Simulation summary

rhombohedral SiZrO4 (R-3m) was studied in DFT (PBEsol), where its hole effective mass (harmonic mean over directions) equals 0.923 m0. Within DFT (PBEsol), quartz-type germanium dioxide (+3% biaxial strain in the (0001) plane, other dimensions held) (remark: doubtful) is found to have a hole effective mass (harmonic mean over directions) of 3.759 m0. Within DFT (PBE), tetragonal lead hafnium titanium oxide (Pb2HfTiO6) (P4/mmm) is found to have a hole effective mass (harmonic mean over directions) of 0.423 m0. beta-NaFeO2-type magnesium silicon nitride (+3% uniaxial strain along [100], other dimensions held) was studied in DFT (PBEsol), where its hole effective mass (harmonic mean over directions) equals 1.380 m0, its strain energy per atom equals 8.869 meV atom⁻¹ and its uniaxial tensile stress (negative in compression) equals 8.951 GPa. cubic rubidium hexafluorosilicate (Rb2SiF6) (Fm-3m) was studied in PBEsol+D3 (remark: doubtful), where its hole effective mass (harmonic mean over directions) equals 7.090 m0. trigonal copper gallium indium oxide (Cu2GaInO4) (P-3m1) was studied in PBE+U, where its hole effective mass (harmonic mean over directions) equals 2.261 m0. orthorhombic sodium platinum oxide (Na2PtO2) (Immm) (-2.4% biaxial strain in the (001) plane) was studied in TPSS, where its hole effective mass (harmonic mean over directions) equals 2.286 m0. wurtzite zinc sulfide (P63mc) was studied in WC, where its hole effective mass (harmonic mean over directions) equals 0.419 m0. In experiments on it, the hole mass is 0.49 m_e (in the basal plane, top). Within DFT (r2SCAN), ZnSnO2 (P4mm) (remark: doubtful) is found to have a hole effective mass (harmonic mean over directions) of 1.473 m0. Within DFT-LDA, orthorhombic TaSbO5 (Pmmm) is found to have a hole effective mass (harmonic mean over directions) of 1.426 m0. monoclinic lutetium scandium tantalum selenide (LuScTa2Se8) (Cm) (+1.5% biaxial strain in the (010) plane) was studied in DFT (PBE) (remark: doubtful), where its hole effective mass (harmonic mean over directions) equals 1.295 m0. An isolated sheet of ZrPtS2Se2 (+1.5% uniaxial strain in its plane, at right angles to a shortest lattice vector) was studied in revPBE, where its hole effective mass (harmonic mean over directions) equals 0.364 m0. Within vdW-DF, rhombohedral strontium aluminum titanium oxide (SrAl2TiO6) (R32) (at 3 GPa) is found to have a hole effective mass (harmonic mean over directions) of 1.391 m0. orthorhombic barium lead hafnium oxide (BaPbHf2O6) (Amm2) was studied in DFT (PBE), where its hole effective mass (harmonic mean over directions) equals 1.614 m0. Within DFT (PBEsol), rhombohedral PbGeCl4 (R-3m) (remark: doubtful) is found to have a hole effective mass (harmonic mean over directions) of 1.755 m0. Within DFT (PBEsol), Al8As7Sb (Pm) (-2.4% uniaxial strain along [010]) (remark: doubtful) is found to have a hole effective mass (harmonic mean over directions) of 0.288 m0. Within DFT (PBEsol), rhombohedral lithium indium tin oxide (LiInSn2O6) (R3) (remark: doubtful) is found to have a hole effective mass (harmonic mean over directions) of 2.843 m0. orthorhombic ordered InCl0.5Br0.5 (Amm2) was studied in DFT (PBEsol), where its hole effective mass (harmonic mean over directions) equals 0.263 m0. 3R-WS2 (R3m) (-3.6% biaxial strain in the (0001) plane, other dimensions held) was studied in vdW-DF-C09, where its hole effective mass (harmonic mean over directions) equals 0.731 m0, its strain energy per atom equals 47.66 meV atom⁻¹ and its average in-plane stress (tensile positive) equals -13.18 GPa. Experimentally, WS2 (single-layer 2H, P63/mmc) has a hole mass of 0.45 m_e (monolayer, doped, 85 K, ARPES). Within DFT (PBE), trigonal calcium magnesium antimonide (CaMg2Sb2) (P-3m1) (on the lattice of CaMg2Bi2) is found to have a hole effective mass (harmonic mean over directions) of 0.207 m0, a shear modulus (VRH average) of 22.38 GPa, a modulus of elasticity (Hill average) of 54.04 GPa, an elastic modulus C11 of 64.95 GPa and an elastic modulus C12 of 18.97 GPa. Within DFT (r2SCAN), trigonal tin platinum sulfide (SnPtS4) (P3m1) is found to have a hole effective mass (harmonic mean over directions) of 1.056 m0. monoclinic indium gallium oxide (InGaO3) (C2/m) was studied in DFT-LDA (remark: doubtful), where its hole effective mass (harmonic mean over directions) equals 1.671 m0. Within DFT (PBE), rhombohedral MgCdGe2O6 (R3) is found to have a hole effective mass (harmonic mean over directions) of 2.306 m0. Within PBEsol+D3, trigonal MgB2I8 (P-3m1) is found to have a hole effective mass (harmonic mean over directions) of 0.853 m0.